Simulation summary

InAl3P3Bi (P3m1), at 3 GPa | GFN1-xTB (tight binding) | volume: 25 Å³/atom
AuGaTe2 (P1, no. 1) | DFT-LDA | volume: 26 Å³/atom
InAl7N5As2P (Pm, no. 6) | MACE-MPA-0 (machine-learned potential) | heat of formation: -0.7 eV/atom
L12 MnNi3 (Pm-3m, no. 221), -1.6% (001) biaxial strain | DFT (PBEsol) | volume: 11 Å³/atom [observed: unstrained MnNi3 (Pm-3m): volume 11.60 Å³/atom (diffraction)]